{"formula": "SnS2", "sg": "Pbcn", "xc": "HSE06", "cell volume per atom [Å³/atom]": 22.2}
{"formula": "ordered Hg0.2Zn0.8Te", "sg": "No. 119", "xc": "HSE06", "cell volume per atom [Å³/atom]": 30.2}
{"formula": "YCoGe", "sg": "No. 129", "xc": "PET-OMat-S (machine-learned potential)", "cell volume per atom [Å³/atom]": 18.3}
{"formula": "Cd3Al2O6", "sg": "No. 139", "case": "pressurized to 6 GPa", "xc": "BLYP", "cell volume per atom [Å³/atom]": 11.7}
{"formula": "Mo4W5", "sg": "No. 164", "xc": "PET-OMat-S (machine-learned potential)", "cell volume per atom [Å³/atom]": 16.0}
{"formula": "ScGaAl2N4", "sg": "No. 6", "case": "pressurized to 8 GPa", "xc": "PBEsol", "cell volume per atom [Å³/atom]": 11.1}
{"formula": "Mg6Tl2N", "sg": "Fm-3m", "xc": "r2SCAN", "cell volume per atom [Å³/atom]": 19.2}
{"formula": "Mg2HgZn2Te5", "sg": "No. 160", "case": "pressurized to 1 GPa", "xc": "PBEsol", "cell volume per atom [Å³/atom]": 30.6}
{"formula": "CdZnSe2", "sg": "R3m", "xc": "r2SCAN", "cell volume per atom [Å³/atom]": 25.7}
{"formula": "HfZr3CN3", "sg": "No. 156", "xc": "PBEsol", "cell volume per atom [Å³/atom]": 11.9}
{"formula": "VSiSb", "sg": "No. 129", "xc": "r2SCAN", "cell volume per atom [Å³/atom]": 16.3}
{"formula": "ordered Mg0.8Zn0.2Se", "sg": "No. 166", "xc": "LDA", "cell volume per atom [Å³/atom]": 19.7}
{"formula": "Ca2Zn3O5", "sg": "No. 160", "xc": "PBEsol", "cell volume per atom [Å³/atom]": 13.8}
{"formula": "PbV2O6", "sg": "No. 12", "xc": "LDA+U", "remark": "doubtful: it relaxed to a cell whose proportions differ from the given one's by over 8%", "cell volume per atom [Å³/atom]": 14.2}
{"formula": "ZnGeAs2", "sg": "P-4m2", "xc": "PET-MAD-S 1.6 (machine-learned potential)", "cell volume per atom [Å³/atom]": 22.6, "experiment": "ZnGeAs2 (I-42d): volume 22.40 Å³/atom (diffraction)"}
{"formula": "CaSc2O4", "sg": "Fd-3m", "xc": "MACE-MPA-0+D3(BJ) (machine-learned potential)", "cell volume per atom [Å³/atom]": 13.4, "experiment": "CaSc2O4 (Pnma): volume 11.80 Å³/atom (diffraction)"}
{"formula": "Ti2Ge5C7", "sg": "R3m", "xc": "PET-OMat-S+D3(BJ) (machine-learned potential)", "cell volume per atom [Å³/atom]": 12.3}
{"formula": "InSi3C3N", "sg": "No. 6", "xc": "PBEsol", "cell volume per atom [Å³/atom]": 11.3}
{"formula": "LaPtSi", "sg": "No. 109", "case": "biaxial ε∥ = -1.5%, (001) plane", "xc": "vdW-DF-cx", "cell volume per atom [Å³/atom]": 21.6}
{"formula": "YZr2N3", "sg": "No. 164", "xc": "PBEsol", "cell volume per atom [Å³/atom]": 12.5}
{"formula": "Al6P2As3Sb", "sg": "P3m1", "xc": "MS1", "cell volume per atom [Å³/atom]": 23.3}
{"formula": "NiLi3", "sg": "P4/mmm", "xc": "HSE06", "remark": "doubtful: it relaxed to a cell whose proportions differ from the given one's by over 8%", "cell volume per atom [Å³/atom]": 14.8}
{"formula": "HfAuLi2", "sg": "No. 216", "xc": "r2SCAN", "cell volume per atom [Å³/atom]": 16.6}
{"formula": "KCd2InSe4", "sg": "No. 121", "xc": "MS0", "remark": "doubtful: it relaxed to a cell whose proportions differ from the given one's by over 8%", "cell volume per atom [Å³/atom]": 31.8}
{"formula": "Z phase (TaCrN)", "xc": "TPSS", "cell volume per atom [Å³/atom]": 11.1}
{"formula": "GeSb2Se4", "sg": "No. 166", "case": "uniaxially strained by -1.5% along [0001]", "xc": "LDA", "cell volume per atom [Å³/atom]": 24.1}
{"formula": "CsRbBi2S4", "sg": "No. 5", "xc": "r2SCAN", "cell volume per atom [Å³/atom]": 36.1}
{"formula": "NiCuAl2", "sg": "No. 156", "xc": "EAM (force field)", "remark": "doubtful: it relaxed to a cell whose proportions differ from the given one's by over 8%", "cell volume per atom [Å³/atom]": 14.1}
{"formula": "B11 TiAu", "sg": "No. 129", "case": "uniaxially strained by +1.6% along [001]", "xc": "r2SCAN+SOC", "cell volume per atom [Å³/atom]": 16.8, "experiment": "unstrained TiAu (Pm-3m): volume 17.23 Å³/atom (diffraction)"}
{"formula": "Ti2RuPdGa2", "sg": "No. 187", "case": "pressurized to 12 GPa", "xc": "MACE-MPA-0 (machine-learned potential)", "cell volume per atom [Å³/atom]": 14.1}
{"formula": "Ir2Pt", "sg": "No. 71", "xc": "SevenNet-l3i5 (machine-learned potential)", "cell volume per atom [Å³/atom]": 15.0}
{"formula": "SnGeSi2O8", "sg": "No. 10", "xc": "PBEsol", "cell volume per atom [Å³/atom]": 9.3}